First-principles data

When hafnium zirconium oxide (HfZr2O6) [C2] is calculated with GGA-PBE (remark: doubtful), the mh* (harmonic average over directions) is 2.160 m_e.
We ran GGA-PBEsol on cadmium beryllium fluoride (CdBe3F8) [C2/m] and found that its mh* (harmonic average over directions) is 3.026 m_e.
When rubidium indium hydride (RbInH4) [I-4m2] is calculated with r2SCAN+rVV10, the mh* (harmonic average over directions) is 0.853 m_e.
We ran GLLB-SC on cesium strontium vanadium oxide (Cs2SrV4O12) [P4/mmm] (remark: doubtful) and found that its mh* (harmonic average over directions) is 3.720 m_e.
When B2NP [Pmm2] (pressure: 1 GPa) is calculated with LDA (remark: doubtful), the mh* (harmonic average over directions) is 0.472 m_e.
When Li3SbO4 [Pmn2_1] is calculated with GGA-PBE, the mh* (harmonic average over directions) is 1.216 m_e.
We ran LDA on Al2SeS [R3m] and found that its mh* (harmonic average over directions) is 0.461 m_e.
When Te2V2O9 [Fdd2] ((001) in-plane biaxial strain of +3%) is calculated with GGA-PBEsol (remark: doubtful), the mh* (harmonic average over directions) is 2.646 m_e.
When Na4SbNbAs4 [I222] is calculated with GGA-PBE (remark: doubtful), the mh* (harmonic average over directions) is 0.822 m_e.
When CSiO4 [C222_1] is calculated with GGA-PBEsol, the mh* (harmonic average over directions) is 1.944 m_e.
When Ca4GeN4 [P21/c] (+3% biaxial strain in the (010) plane, other dimensions held) is calculated with GGA-PBEsol (remark: doubtful), the mh* (harmonic average over directions) is 1.044 m_e.
When indium gallium sulfide (InGaS2) [P-6m2] is calculated with PBE+D3(BJ), the mh* (harmonic average over directions) is 0.333 m_e, the VRH shear modulus G is 18.82 GPa, the Young's modulus (Voigt–Reuss–Hill average) is 47.34 GPa, the elastic stiffness c11 is 89.80 GPa and the elastic stiffness c12 is 28.23 GPa.
We ran GGA-PBE on KLiTaNbO6 [R3] (remark: doubtful) and found that its mh* (harmonic average over directions) is 2.068 m_e.
When niobium vanadium oxide (NbVO5) [Cm] ((001) in-plane biaxial strain of -1.5%) is calculated with GGA-PBE (remark: doubtful), the mh* (harmonic average over directions) is 2.465 m_e.
When barium scandium hafnium oxide (BaSc2HfO6) [R32] is calculated with GGA-PBE (remark: doubtful), the mh* (harmonic average over directions) is 0.966 m_e.
When indium aluminum antimonide (InAlSb2) [P3m1] is calculated with PBEsol+D3(BJ), the mh* (harmonic average over directions) is 0.070 m_e.
We ran PBEsol+D3(BJ) on AsAlO3 [R3m] and found that its mh* (harmonic average over directions) is 1.341 m_e, its VRH shear modulus G is 61.62 GPa, its Young's modulus (Voigt–Reuss–Hill average) is 157.8 GPa, its elastic stiffness c11 is 276.3 GPa and its elastic stiffness c12 is 116.6 GPa.
When YIn2Al2N5 [Cm] (+2% uniaxial strain along [010]) is calculated with RPBE (remark: doubtful), the mh* (harmonic average over directions) is 2.611 m_e.
When zinc thallium gallium oxide (ZnTlGaO4) [R3m] is calculated with GGA-PBEsol (remark: doubtful: the gap is so narrow that the bands may be inverted), the mh* (harmonic average over directions) is 0.428 m_e.
When a two-dimensional crystal of Bi2BrICl4 (isotropic in-plane strain of +0.5%) is calculated with GLLB-SC, the mh* (harmonic average over directions) is 3.688 m_e.
When Ge3Si3N8 [R3] is calculated with RPBE (remark: doubtful), the mh* (harmonic average over directions) is 1.567 m_e.
When M'-YTaO4 [P2/c] ((100) in-plane biaxial strain of +3%) is calculated with GGA-PBE, the mh* (harmonic average over directions) is 2.094 m_e.
When barium strontium titanium oxide (BaSrTi2O6) [P4mm] is calculated with revPBE, the mh* (harmonic average over directions) is 1.198 m_e.
We ran WC on Sr2OCl2 [Cmmm] (remark: doubtful) and found that its mh* (harmonic average over directions) is 1.880 m_e.
When SiO2 [P6222] (-1% biaxial strain in the (11-20) plane) is calculated with r²SCAN (remark: doubtful), the mh* (harmonic average over directions) is 2.413 m_e.
We ran r2SCAN+rVV10 on barium manganese oxide (Ba3Mn2O8) [R-3m] (+1.5% [0001] uniaxial strain) (remark: doubtful) and found that its mh* (harmonic average over directions) is 4.416 m_e.
When BaBiS2F [P4/nmm] is calculated with PBE+D3(BJ), the mh* (harmonic average over directions) is 0.810 m_e.
When strontium calcium titanium oxide (SrCaTi2O6) [P4mm] ((001) in-plane biaxial strain of +2.4%) is calculated with LDA (remark: doubtful), the mh* (harmonic average over directions) is 1.203 m_e.
We ran PW91 on Ga5P3As2 [R3m] (biaxially strained by +2.4% in the (0001) plane, cell otherwise fixed) and found that its mh* (harmonic average over directions) is 0.101 m_e.
We ran PBE+D3(BJ) on LiPNF [R3m] and found that its mh* (harmonic average over directions) is 1.579 m_e.
We ran PBE+D3 on Cs2BaPbCl6 [P4/mmm] and found that its mh* (harmonic average over directions) is 0.349 m_e.
When unstrained Cu2O (cuprite, Pn-3m) is measured, the hole mass is 0.58 m_e. We ran LDA on copper oxide (Cu2O) [Pn-3m] (+2% [110] uniaxial strain) and found that its mh* (harmonic average over directions) is 0.319 m_e, its ΔE vs. the undeformed cell is -0.858 meV per atom and its σ_uniaxial (tensile > 0) is -0.629 GPa.